HSE06@PBE gives ordered W0.25Mo0.75Te2 (No. 25) a calculated largest energy gap near the Fermi level of 1.127 eV and a calculated E_LUMO − E_HOMO of 1.127 eV.

HSE06@PBE gives a Mg_Zn[0] center in ordered Mg0.5Zn0.5O (No. 166) (supercell size: 28 atoms) a calculated largest energy gap near the Fermi level of 4.327 eV and a calculated E_LUMO − E_HOMO of 4.327 eV. In the lab, Mg0.5Zn0.5O (alloy) shows a band gap of 4.5 eV (film, metastable solid solution).

DFT-r2SCAN predicts that a neutral H interstitial in Li5SbO5 (C2/m) (44-atom cell) (remark: doubtful: the moment doesn't fit the electron count, so bands are partly filled on this k-mesh) has a calculated largest energy gap near the Fermi level of 3.096 eV and a calculated E_LUMO − E_HOMO of 0.000 eV.

DFT-PBEsol predicts that Li8TiO6 (No. 185) has a calculated largest energy gap near the Fermi level of 4.144 eV and a calculated E_LUMO − E_HOMO of 4.144 eV.

DFT-PBEsol gives a Sc_Ti center (site 1 of 2) in Ti2Si3C5 (No. 156) (substitution level 1/6) a calculated largest energy gap near the Fermi level of 0.819 eV and a calculated E_LUMO − E_HOMO of 0.000 eV.

HSE06+D3(BJ)-ATM predicts that a v_In[0] center (site 1 of 2) in ordered In0.5Al0.5P (No. 156) (supercell size: 32 atoms) (remark: doubtful: the moment doesn't fit the electron count, so bands are partly filled on this k-mesh) has a calculated largest energy gap near the Fermi level of 1.312 eV, a calculated E_LUMO − E_HOMO of 0.000 eV, a net μ_spin per cell of 1.511 Bohr magnetons and a max. atomic spin moment ms of 0.388 Bohr magnetons. In the lab, In0.5Al0.5P (alloy, F-43m) shows a smallest direct gap of 2.69 eV (film, 5 K).

DFT-PBE gives B2NP (No. 8) a calculated largest energy gap near the Fermi level of 0.891 eV and a calculated E_LUMO − E_HOMO of 0.891 eV.

DFT-PBEsol gives a neutral Cd vacancy in MgCdTe2 (P3m1) (36-atom cell) a calculated largest energy gap near the Fermi level of 1.343 eV and a calculated E_LUMO − E_HOMO of 0.000 eV.

r2SCAN0 predicts that Ge2Si (No. 156) has a calculated largest energy gap near the Fermi level of 1.965 eV and a calculated E_LUMO − E_HOMO of 1.965 eV.

PBE+D3 predicts that a Cs_Rb[0] center in ordered Cs0.25Rb0.75H (No. 221) (supercell size: 32 atoms) has a calculated largest energy gap near the Fermi level of 2.310 eV and a calculated E_LUMO − E_HOMO of 2.310 eV.

DFT-PBE gives an In_Ge center in zirconium germanate (No. 125) (substitution level 1/4) a calculated largest energy gap near the Fermi level of 3.537 eV and a calculated E_LUMO − E_HOMO of 0.000 eV.

rVV10 gives a v_Te[0] center (site 1 of 3) in ordered Bi2Se1.5Te1.5 (No. 8) (supercell size: 30 atoms) a calculated largest energy gap near the Fermi level of 0.311 eV and a calculated E_LUMO − E_HOMO of 0.311 eV.

HSEsol predicts that an In_Mg center (4-fold site) in Mg2Hf3O8 (No. 186) (substitution level 1/4) has a calculated largest energy gap near the Fermi level of 3.644 eV and a calculated E_LUMO − E_HOMO of 0.000 eV.

DFT-PBEsol predicts that Sb substituting for Si in Ge3Si3N8 (P-6) (1 in 6) has a calculated largest energy gap near the Fermi level of 1.542 eV and a calculated E_LUMO − E_HOMO of 0.000 eV.

DFT-PBEsol predicts that zinc-blende gallium(III) phosphide (No. 216) has a calculated largest energy gap near the Fermi level of 1.520 eV and a calculated E_LUMO − E_HOMO of 1.520 eV. As measured, it has a band gap of 2.24 eV (p-type).

PBE0 predicts that a Sb_Sn center in HfSnS4 (No. 156) (25% Sb substitution) has a calculated largest energy gap near the Fermi level of 0.315 eV and a calculated E_LUMO − E_HOMO of 0.000 eV.

DFT-PBEsol gives Hf2Si3C5 (P3m1) a calculated largest energy gap near the Fermi level of 1.029 eV and a calculated E_LUMO − E_HOMO of 1.029 eV.

PBE0@PBE gives a Hf_Zr[0] center in ordered Zr0.5Hf0.5O2 (No. 115) (supercell size: 48 atoms) a calculated largest energy gap near the Fermi level of 7.013 eV and a calculated E_LUMO − E_HOMO of 7.013 eV.

SCAN predicts that a P_O center (site 1 of 2) in magnesium orthogermanate (No. 164) (substitution level 1/16) (remark: doubtful) has a calculated largest energy gap near the Fermi level of 0.815 eV. As measured, Mg2GeO4 (spinel, Fd-3m) has an optical gap of 5.1 eV (film, spectroscopic ellipsometry).

DFT-PBE predicts that V substituting for Hf (site 1 of 2) in ZrHf3O8 (P-4m2) (1 in 6) has a calculated largest energy gap near the Fermi level of 1.833 eV and a calculated E_LUMO − E_HOMO of 0.064 eV.

DFT-r2SCAN gives ZrSSe (No. 156) a calculated largest energy gap near the Fermi level of 0.719 eV and a calculated E_LUMO − E_HOMO of 0.719 eV. In the lab, ZrSSe (alloy, P-3m1) shows a band gap of 1.32 eV (optical absorption).

HSE06@PBE gives orthorhombic ZnSiN2 (Pna21) a calculated largest energy gap near the Fermi level of 4.646 eV and a calculated E_LUMO − E_HOMO of 4.646 eV.

DFT-PBE predicts that GaAl2P3 (No. 1) has a calculated largest energy gap near the Fermi level of 1.727 eV and a calculated E_LUMO − E_HOMO of 1.727 eV.

vdW-DF-cx gives a v_As[0] center (site 2 of 6) in ordered Ga0.5Al0.5As (No. 8) (supercell size: 36 atoms) a calculated largest energy gap near the Fermi level of 0.239 eV and a calculated E_LUMO − E_HOMO of 0.000 eV.